DFT results

Experimentally, LiO (P63/mmc) has an optical gap of 3.0 eV (powder, 295 K, UV/Vis diffuse reflectance). We ran M11 on LiO in P6̄2m and found that its computed minimum direct band gap is 10.98 eV.

When HfTa₂ in P6/mmm is calculated with r2SCAN meta-GGA (remark: without LO-TO splitting), the highest phonon wavenumber at q = 0 (without LO–TO splitting) is 150 cm-1.